Formula & Space group & Case & Theory & Remark & Result & experiment \\
\hline
CrB & Cmcm, #63 & - & PBEsol & - & a-axis lattice constant 2.897 Å; lattice parameter b 7.778 Å; c 2.897 Å; volumetric mass density 6.391 g cm⁻³; average nearest-neighbor distance ⟨dNN⟩ 1.955 Å & a = 2.972, b = 7.865, c = 2.93 Å (powder, X-ray diffraction, on the paper's own axes), density 6.1 g/cm³ (orthorhombic, 298 K) \\
Ag2Sb2S3Te3 & Cm, #8 & - & MACE-MPA-0 (machine-learned potential) & doubtful: it relaxed to a cell whose proportions differ from the given one's by over 8% & ΔEf 0.00 eV per atom & - \\
HfSSe & - & two-dimensional structure & LDA & doubtful & electron affinity χ 5.25 eV & - \\
Bi2TeI & R-3m, #166 & - & PBE+D3(BJ) & - & V/N 36.6 Å3/atom & - \\
InI & Cmcm & +0.8% uniaxial strain along [010] & r2SCAN & - & average electron effective mass 0.25 m0 & - \\
InBN2 & P-6m2 & - & rev-vdW-DF2 & without LO-TO splitting & highest phonon wavenumber at q = 0 (without LO–TO splitting) 883 cm^-1 & - \\
Mg2SSe & P3m1, #156 & +2% uniaxial strain along [0001], other dimensions held & SevenNet-l3i5+D3(BJ) (machine-learned potential) & - & total energy per atom referenced to zero strain 2.407 meV per atom; uniaxial normal stress (compression negative) 1.610 GPa & - \\
Mn3Co3Pt2 & P4mm, #99 & +1% biaxial strain in the (001) plane & r2SCAN & not the ground state & V/N 13.6 Å3/atom & - \\
SnSi3 & P3m1 & - & PBE & - & C44 36.28 GPa; isotropic Poisson ratio (VRH) 0.234; estimated Vickers hardness (empirical correlation) 6.649 GPa; polycrystalline longitudinal sound velocity 5.998 km s⁻¹; aggregate shear-wave velocity VS 3.536 km s⁻¹; Debye temperature (elastic) 404.9 K & - \\
Al2B2N3As & Pmm2, #25 & - & rVV10 & without LO-TO splitting & highest phonon wavenumber at q = 0 (without LO–TO splitting) 1105 cm^-1 & - \\
ZrTi2N3 & P-3m1, #164 & - & RPBE & - & mean density of states in a window of roughly ±0.2 eV centred on EF 0.365 states/eV per atom & - \\
Si3GeSn2 & Imm2, #44 & +2% uniaxial strain along [010] & PET-OMat-S (machine-learned potential) & - & V/N 26.0 Å3/atom & - \\
beta-Ni2As2O7 & - & - & PBE+U & - & V/N 12.1 Å3/atom & Ni2As2O7 (P1): volume 11.44 Å³/atom (295 K, diffraction) \\
Fe2Co3Ni3 & P-4m2, #115 & -3% biaxial strain in the (001) plane & PW91 & - & net magnetic moment μ 1.52 μ_B/atom & - \\
VReS2Se2 & P3m1, #156 & on the lattice of MoReS2Se2 & LDA & - & mean density of states in a window of roughly ±0.4 eV centred on EF 0.737 states/eV per atom; highest spin moment of any atom 0.000 μ_B & - \\
monoclinic ZrO2 & P21/c & +2.4% uniaxial strain along [100] & PBEsol & - & total energy per atom referenced to zero strain 4.170 meV per atom; uniaxial normal stress (compression negative) 5.184 GPa & - \\
PtNiGe2 & Pmn21 & +1% biaxial strain in the (001) plane & r2SCAN & - & a-axis lattice constant 3.655 Å; lattice parameter b 5.567 Å; c 5.941 Å; volumetric mass density 10.96 g cm⁻³; average nearest-neighbor distance ⟨dNN⟩ 2.429 Å; shortest Ge–neighbor distance in the first coordination shell 2.415 Å & - \\
TiRuTe & F-43m, #216 & on the lattice of TiFeTe & HSE06 & - & calculated Eg^dir 2.522 eV & - \\
AlB5N6 & Amm2, #38 & at 4 GPa & rev-vdW-DF2 & - & calculated bandgap 3.01 eV & - \\
GaAlNAs & P3m1 & +0.75% uniaxial strain along [0001] & PET-OMat-S (machine-learned potential) & - & V/N 16.6 Å3/atom & - \\
RbBF4 & Cmcm, #63 & - & r2SCAN & - & static k value 4.1 & - \\
Ga6PN5 & P31m, #157 & +0.5% biaxial strain in the (0001) plane & PBEsol & doubtful & static k value 12.2 & - \\
thiospinel CoNi2S4 & Fd-3m, #227 & +2% biaxial strain in the (100) plane & PET-MAD-S 1.6 (machine-learned potential) & - & V/N 14.8 Å3/atom & - \\
In8N7As & R3, #146 & - & GFN1-xTB (tight binding) & doubtful: it relaxed to a cell whose proportions differ from the given one's by over 8% & VRH shear modulus G 23.97 GPa; modulus of elasticity (Hill average) 64.76 GPa; C11 106.1 GPa; C12 47.06 GPa; C13 61.72 GPa; C33 98.36 GPa & - \\